Computed values

According to DFT-PBEsol, monoclinic Zn6SSe5 in No. 8 has a harmonic mean of the directional hole effective masses of 0.236 m0.
At the DFT-PBEsol level, trigonal ScInAl2O6 (scandium indium aluminum oxide) in No. 164 shows a harmonic mean of the directional hole effective masses of 1.540 m0.
At the SCAN level, rhombohedral In4GaAl2P7 (indium gallium aluminum phosphide) in No. 160 (remark: doubtful: the cell isn't fully relaxed) shows a harmonic mean of the directional hole effective masses of 0.258 m0.
At the DFT-r2SCAN level, cubic TiRuTe (titanium ruthenium telluride) in No. 216 (+1.5% equibiaxial strain in (111)) shows a harmonic mean of the directional hole effective masses of 0.522 m0, an elastic strain energy of 5.754 meV atom⁻¹ and a mean in-plane stress σ∥ (positive = tensile) of 3.372 GPa.
According to DFT (LDA), trigonal ScGe2SbTe5 in No. 156 (+0.5% equibiaxial strain in (10-10)) has a harmonic mean of the directional hole effective masses of 0.126 m0.
At the AM05 level, tetragonal Ba2ZrSnO6 (barium zirconium tin oxide) in No. 123 (remark: doubtful) shows a harmonic mean of the directional hole effective masses of 1.116 m0.
At the DFT-PBE level, PbCdSe2 in R-3m shows a harmonic mean of the directional hole effective masses of 0.462 m0, a Voigt–Reuss–Hill shear modulus of 21.33 GPa, a Young's modulus E in the Hill approximation of 56.46 GPa, an elastic stiffness coefficient c11 of 80.34 GPa and an elastic stiffness coefficient c12 of 40.40 GPa.
At the DFT-PBEsol level, Cd3SSe2 in R3 shows a harmonic mean of the directional hole effective masses of 0.202 m0.
According to DFT-PBEsol, rhombohedral Mg2NCl in No. 166 (strained +1.5% in shear between [11-20] and [1-100]) (remark: doubtful) has a harmonic mean of the directional hole effective masses of 0.710 m0.
At the DFT-PBEsol level, tetragonal GeSiS4 in No. 82 (+2% equibiaxial strain in (001)) (remark: doubtful) shows a harmonic mean of the directional hole effective masses of 1.140 m0.
At the DFT-PBE level, rhombohedral Sc3InN4 (scandium indium nitride) in No. 166 shows a harmonic mean of the directional hole effective masses of 0.403 m0.
At the revPBE level, AgCuBr2 in R3m shows a harmonic mean of the directional hole effective masses of 0.912 m0.
At the SCAN level, trigonal GaAlAsSb in No. 156 (-2% equibiaxial strain in (0001)) shows a harmonic mean of the directional hole effective masses of 0.160 m0.
According to PBE+D3(BJ), rhombohedral GaS (gallium sulfide) in No. 166 (-2.4% equibiaxial strain in (0001)) has a harmonic mean of the directional hole effective masses of 0.415 m0, an elastic strain energy of 11.33 meV atom⁻¹ and a mean in-plane stress σ∥ (positive = tensile) of -3.445 GPa.
According to GLLB-SC, GeSi3O8 in Cmmm (+3% biaxial strain in the (001) plane, other dimensions held) has a harmonic mean of the directional hole effective masses of 1.691 m0.
At the DFT-r2SCAN level, Pb3Zr2TiO9 in Amm2 (-1.5% biaxial strain in the (100) plane) shows a harmonic mean of the directional hole effective masses of 0.589 m0, an elastic strain energy of 4.357 meV atom⁻¹ and a mean in-plane stress σ∥ (positive = tensile) of -3.513 GPa.
At the PW91 level, orthorhombic GaVO4 (gallium vanadium oxide) in No. 65 shows a harmonic mean of the directional hole effective masses of 1.884 m0.
According to DFT-PBE, orthorhombic KYTi2O6 (potassium yttrium titanium oxide) in No. 38 has a harmonic mean of the directional hole effective masses of 1.401 m0.
According to r2SCAN+rVV10, GeBiSb3Se7 in P3m1 has a harmonic mean of the directional hole effective masses of 0.212 m0.
At the DFT-r2SCAN level, a freestanding sheet of MgI2 (magnesium iodide) shows a harmonic mean of the directional hole effective masses of 0.641 m0.
According to vdW-DF-cx, cubic CsPbBr3 in No. 221 has a harmonic mean of the directional hole effective masses of 0.151 m0. In the lab, CsPbBr3 (Pnma) shows a hole mass of 0.24 m_e (single crystal, angle-resolved photoelectron spectroscopy).
At the GFN1-xTB (tight binding) level, h-BN in No. 194 (-1% equibiaxial strain in (0001)) (remark: doubtful) shows a harmonic mean of the directional hole effective masses of 1.227 m0.
At the r2SCAN+D3(BJ) level, tetragonal Ca2SbTaO6 in No. 87 (at 4 GPa) shows a harmonic mean of the directional hole effective masses of 0.358 m0.
According to DFT-PBE, monoclinic AlNbO4 (aluminum niobium oxide) in No. 13 (remark: doubtful) has a harmonic mean of the directional hole effective masses of 2.264 m0.
At the DFT-PBEsol level, Ba3Ti2SnO9 in P4/mmm (at 12 GPa) (remark: doubtful) shows a harmonic mean of the directional hole effective masses of 1.313 m0.
According to DFT-PBEsol, orthorhombic MgPb2S2Se in No. 44 (-3% equibiaxial strain in (001)) (remark: doubtful: the gap is so narrow that the bands may be inverted) has a harmonic mean of the directional hole effective masses of 0.268 m0.
According to rev-vdW-DF2, rhombohedral KLiTa2O6 (potassium lithium tantalum oxide) in No. 146 (+2.4% equibiaxial strain in (0001)) has a harmonic mean of the directional hole effective masses of 1.591 m0.
At the DFT-PBE level, orthorhombic Na2Si2O5 in No. 37 (-0.5% equibiaxial strain in (001)) (remark: doubtful) shows a harmonic mean of the directional hole effective masses of 4.004 m0.
At the DFT-r2SCAN level, orthorhombic HgZn4Se4Te in No. 44 (-2.4% equibiaxial strain in (001)) shows a harmonic mean of the directional hole effective masses of 0.209 m0.
At the DFT-PBEsol level, Al2S3 in Cc shows a harmonic mean of the directional hole effective masses of 1.387 m0.
According to DFT-PBEsol, tetragonal BaTiO3 in P4mm (+2.4% biaxial strain in the (110) plane) (remark: doubtful) has a harmonic mean of the directional hole effective masses of 1.268 m0.
According to DFT-PBE, tetragonal CaPbTe2 (calcium lead telluride) in No. 123 (+0.8% equibiaxial strain in (001)) (remark: doubtful) has a harmonic mean of the directional hole effective masses of 0.185 m0.